Simulation summary

Task: estimate the r2SCAN+D4 result for AgI in #7.
Answer: density ρ 5.78 g/cc and energy relative to the most stable decomposition products 45 meV atom⁻¹
Measurements on AgI (iodyrite, P63mc) find a density of 5.7 g/cm³ (calculated from X-ray cell).

Q: What does r2SCAN give for ThCoAl in #12?
A: The magnetization M is 0.00 μB/atom.

Q: What does r2SCAN+rVV10 with independent particles and r2SCAN+rVV10's gap give for Sr2Cd2P2Te in R-3m?
A: The high-frequency dielectric constant ε_∞ in the independent-particle approximation is 8.65 and the polarization anisotropy of the absorption onset is 0.16 eV.

Q: What does r2SCAN+rVV10 give for LiInSnTe4 in #82?
A: The average volume per atom is 34.2 Å^3/atom.

Task: estimate the HSE06 result for K2AuOH in #11.
Answer: calculated minimum direct band gap 3.16 eV

Task: estimate the r2SCAN+rVV10 result for LiSn in Pmma.
Answer: average volume per atom 20.2 Å^3/atom
Experiment gives LiSn (P2/m) a volume of 20.53 Å³/atom (diffraction).

Task: estimate the rev-vdW-DF2 result for Si2Se3Cl2 in #38.
Answer: magnetization M 0.00 μB/atom

Q: What does r2SCAN+rVV10 give for Rb2CS3 in #42?
A: The density ρ is 2.28 g/cc, the energy relative to the most stable decomposition products is 139 meV atom⁻¹ and the crystal binding energy relative to isolated atoms is 3.77 eV/atom.

Q: What does r2SCAN give for tetragonal Lu2Ge2O7?
A: The G is 69 GPa and the E-modulus is 180 GPa.

Q: What does r2SCAN+rVV10 give for Cu2Ga2Te3S in #42?
A: The magnetization M is 0.00 μB/atom.

Task: estimate the r2SCAN result for ScVSi in #129.
Answer: density ρ 4.14 g/cc, crystal binding energy relative to isolated atoms 5.14 eV/atom and total DOS at the Fermi energy 0.499 per eV per atom

Q: What does r2SCAN give for PtTe in #166?
A: The intraband plasma energy at the r2SCAN level is 5.87 eV, the line resistivity at 8 nm linewidth and 300 K (square cross-section, r2SCAN) is 23.2 μΩ-cm, the phonon-limited resistivity at 77 K from the Ziman formula (r2SCAN) is 2.66 μΩ-cm, the phonon-limited (1/ρ)(dρ/dT) at T = 300 K from r2SCAN is 0.35 % per K, the electron transport lifetime τ_tr at 300 K (Drude model, r2SCAN) is 10.7 fs and the ratio of the largest to the smallest principal resistivity is 2.21.